- Al2CoRu (space group P4/mmm), 1/1 SL: DFT-PBEsol bulk resistivity at room temperature 9.5 μΩ·cm
- hcp hafnium metal (space group P63/mmc), pressurized to 1 GPa: DFT-PBEsol bulk resistivity at room temperature 29.4 μΩ·cm [lab value: Hf (P63/mmc) at ambient pressure: resistivity 30.6 μΩ cm (bulk)]
- B2 RuSc (space group Pm-3m), (001) biaxial strain, ε = +0.5%: DFT-PBEsol (remark: doubtful: the k-mesh, or the interpolation on it, may be too coarse) bulk resistivity at room temperature 8.1 μΩ·cm
- C2HfMoV (space group R3m), at the lattice parameters of TiVMoC2: DFT-PBEsol bulk resistivity at room temperature 18.3 μΩ·cm
- GaTi2 (space group P63/mmc), (0001) biaxial strain, ε = -4.5%: DFT-PBEsol bulk resistivity at room temperature 46.4 μΩ·cm
- Nb2AlC MAX phase (space group P63/mmc): DFT-r2SCAN bulk resistivity at room temperature 16.1 μΩ·cm [lab value: resistivity 29 μΩ cm (300 K)]
- AlB2-type yttrium diboride (space group P6/mmm), (10-10) biaxial strain, ε = -1.5%: DFT-PBEsol bulk resistivity at room temperature 12.4 μΩ·cm [lab value: unstrained YB2 (P6/mmm): resistivity 39 μΩ cm (298 K)]
- IrPt2Rh (space group P3m1), at the lattice parameters of IrRhAl2: DFT-PBEsol bulk resistivity at room temperature 20.9 μΩ·cm
- tr3-calcium disilicide, uniaxial strain ∥ [1-100]: +2.4%: DFT-PBEsol bulk resistivity at room temperature 32.1 μΩ·cm [lab value: unstrained CaSi2 (3-layer polytype, R-3m): resistivity 33.2 μΩ cm (polycrystal, 273 K)]
- gamma-titanium monoaluminide, (001) biaxial strain, ε = +3%: DFT-r2SCAN bulk resistivity at room temperature 19.4 μΩ·cm [lab value: unstrained TiAl (phase not stated): resistivity 48.5 μΩ cm (fused sample)]
- Al2CuIr (space group P4/mmm): DFT-r2SCAN bulk resistivity at room temperature 10.4 μΩ·cm
- AgAl3 (space group P-3m1): DFT-r2SCAN bulk resistivity at room temperature 5.3 μΩ·cm
- beta-lithium aluminide, ε = +2% along [110], all other strain components zero: DFT-PBEsol (remark: doubtful: the k-mesh, or the interpolation on it, may be too coarse) bulk resistivity at room temperature 33.7 μΩ·cm [lab value: unstrained LiAl (Fd-3m): resistivity 21 μΩ cm (295 K)]
- AuCu3-type In3Sc: DFT-PBEsol bulk resistivity at room temperature 14.8 μΩ·cm
- platinum (Pt): DFT-PBEsol bulk resistivity at room temperature 8.3 μΩ·cm [lab value: resistivity 10.5 μΩ cm (polycrystal, 293 K, handbook value)]
- CSnTi2 MAX phase (space group P63/mmc), ε = +2% along [0001], all other strain components zero: DFT-PBEsol bulk resistivity at room temperature 14.8 μΩ·cm
- In3Pd2 (space group P-3m1): DFT-PBEsol bulk resistivity at room temperature 9.1 μΩ·cm
- hcp elemental cadmium: DFT-PBEsol bulk resistivity at room temperature 7.8 μΩ·cm [lab value: resistivity 7.27 μΩ cm (hcp, 295 K)]
- Mo2SbP (space group P-6m2), on the lattice of Mo2AsP: DFT-PBEsol bulk resistivity at room temperature 13.5 μΩ·cm
- TaTi2C3 (space group P-3m1): DFT-PBEsol bulk resistivity at room temperature 15.4 μΩ·cm
- CNNbTa (space group P3m1), at the lattice parameters of TaMoCN: DFT-PBEsol bulk resistivity at room temperature 20.5 μΩ·cm
- PdAuInSb (space group P3m1): DFT-PBEsol bulk resistivity at room temperature 14.9 μΩ·cm
- B2 cobalt monoaluminide, ε = +2.25% along [110], all other strain components zero: DFT-PBEsol bulk resistivity at room temperature 4.1 μΩ·cm [lab value: unstrained CoAl (Pm-3m): resistivity 16.6 μΩ cm]
- indium metal (In) (space group I4/mmm), pressurized to 1.5 GPa: DFT-r2SCAN (remark: doubtful) bulk resistivity at room temperature 8.9 μΩ·cm [lab value: In (I4/mmm) at ambient pressure: resistivity 8.37 μΩ cm (293 K, handbook value)]